Computed values

According to hybrid DFT (HSE06), Ga3N2P [Cmc2_1] has a calculated smallest direct gap of 2.936 eV and a hole mass (harmonic mean over directions) of 0.433 m_e. At the TASK level, PbHg3S4 [P-43m] shows a calculated smallest direct gap of 1.906 eV. According to DFT (r2SCAN), VGaF3 [Pm-3m] has a volume of 13.9 Å³ per atom. According to DFT (r2SCAN), Y4RuNi3 [I4/mmm] has a volume of 19.2 Å³ per atom. According to B3LYP, AgIn2AsS2 [I-4m2] has a calculated smallest direct gap of 1.063 eV. According to PET-OMat-S (machine-learned potential), CrAs2 [Cmc21] has a volume of 15.4 Å³ per atom. Measurements on Fe0.5Ni0.5 (alloy, Fm-3m) find an ordered moment of 2.54 μB (single crystal, for Fe, 300 K, disordered, neutron scattering). According to DFT-PBEsol, L10 FeNi [P4/mmm] has a density of states within about 0.2 eV of the Fermi level of 0.636 states/eV per atom, a mean Fermi velocity of 4.494 10⁵ m/s, a spin polarisation near the Fermi level of -29.66 %, a largest spin moment on one atom of 2.522 μB and an energy relative to the CsCl type structure of -161.5 meV/atom. According to PET-OMat-S (machine-learned potential), Hf3ZrC2S2 [P3m1] has a volume of 15.1 Å³ per atom. At the optB88-vdW level, La3Hg2Sn4 [C2/m] shows a volume of 29.8 Å³ per atom. According to SevenNet-0 (machine-learned potential), Cd5HgS3TeSe2 [Cm] (-2.4% biaxial strain in the (001) plane) has an energy relative to the unstrained cell of 5.598 meV/atom and a mean in-plane stress, positive in tension of -1.306 GPa. At the DFT (LDA) level, CClN [Pmmn] (at a pressure of 3 GPa) shows a lowest optical phonon at the zone centre (negative if imaginary) of 108.0 cm⁻¹. According to hybrid DFT (HSE06), Ti4ZnSiC2 [P-6m2] (remark: doubtful: it includes the strain energy of another functional's geometry) has a formation energy of -0.80 eV per atom. At the r2SCAN+D3(BJ) level, C10H10AuN2Te8 [P-1] shows a volume of 17.9 Å³ per atom. At the DFT (r2SCAN) level, La2IrIn8 [P4/mmm] (uniaxially strained by -2% along [110]) shows a density of states within about 0.4 eV of the Fermi level of 0.375 states/eV per atom, an energy relative to the unstrained cell of 3.228 meV/atom and a uniaxial stress, positive in tension of -1.987 GPa. According to SCAN+rVV10, ZrHg2Sb [I-4m2] (-2.4% biaxial strain in the (001) plane) has a calculated band gap of 0.00 eV. At the DFT-PBEsol level, Sr2CoGe [R3m] (remark: doubtful: differences from other cells or methods may come from unequal k-meshes, smearings or other settings) shows a shear modulus (Hill average) of 9.49 GPa, a Young's modulus (Hill average) of 25.50 GPa, an elastic constant C11 of 64.16 GPa, an elastic constant C12 of 32.24 GPa, an elastic constant C13 of 8.23 GPa and an elastic constant C33 of 37.36 GPa. At the HLE17 level, Fe6Sc2N [P4/mmm] shows a density of states within about 0.2 eV of the Fermi level of 0.506 states/eV per atom, a spin polarisation near the Fermi level of -72.41 % and a largest spin moment on one atom of 2.496 μB. At the rSCAN level, YScAu2Si2 [P3m1] (at a pressure of 12 GPa) shows a volume of 17.4 Å³ per atom. According to B3PW91, SrSnSb2O8 [C2/m] has a calculated band gap of 3.53 eV. According to PET-MAD-S 1.6 (machine-learned potential), SrZnF4 [Cmcm] (remark: without LO-TO splitting) has a highest zone-center phonon of 582 cm⁻¹. In the lab, unstrained NpGa3 (Pm-3m) shows an ordered moment of 1.5 μB (for Np, Mössbauer spectroscopy). According to hybrid DFT (HSE06), NpGa3 [P4/mmm] (+2.25% uniaxial strain along [110], other dimensions held) (remark: not the ground state) has a density of states within about 0.4 eV of the Fermi level of 0.343 states/eV per atom and a largest spin moment on one atom of 3.540 μB. According to hybrid DFT (HSE06), YTa3O9 [Pnma] (keeping the LaTa3O9 lattice) has a calculated smallest direct gap of 4.242 eV. Experiment gives unstrained TaSiGe (phase not stated) a band gap of 0 eV (metallic, no gap). At the DFT-PBEsol level, TaSiGe [P3112] (-0.8% uniaxial strain along [0001]) shows a calculated band gap of 0.00 eV. According to BLYP+D3(BJ), C16H48Ge4Tl2P2 [P-1] (remark: doubtful) has a hole mass (harmonic mean over directions) of 9.107 m_e. At the hybrid DFT (HSE06) level, U4Te3O4 [I4/mmm] (remark: doubtful) shows a density of states within about 0.4 eV of the Fermi level of 0.460 states/eV per atom and a spin polarisation near the Fermi level of 96.91 %. At the PET-OMat-S (machine-learned potential) level, Mn3Al2Sn [Cmmm] shows a bulk modulus of 106 GPa. At the PET-OMat-S (machine-learned potential) level, TaRh [P4/mmm] (remark: without LO-TO splitting) shows a highest zone-center phonon of 180 cm⁻¹. At the mTASK level, CaSn2Se3 [P-3m1] shows an onset of strong absorption (10 per μm) of 2.406 eV, a reflectance at 589 nm of 33.69 %, a refractive index at 589 nm of 3.758, an extinction coefficient at 589 nm of 0.170, a refractive index at 193 nm of 1.009 and an extinction coefficient at 193 nm of 1.753. According to DFT-PBEsol, GeSi13 [Cm] (at a pressure of 1.5 GPa) (remark: doubtful) has an electron effective mass of 0.26 electron masses. According to DFT-PBEsol, orthorhombic rhodium germanide has a density of states within about 0.2 eV of the Fermi level of 0.451 states/eV per atom. According to DFT (LDA), BaSrHf2O6 [I-42m] (remark: doubtful: it includes the strain energy of another functional's geometry) has a formation energy of -3.76 eV per atom. According to HSE06+D3(BJ), WSCl4 (tungsten thiotetrachloride) [P-1] has a calculated smallest direct gap of 2.778 eV and a median energy of the optical transitions of 6.290 eV.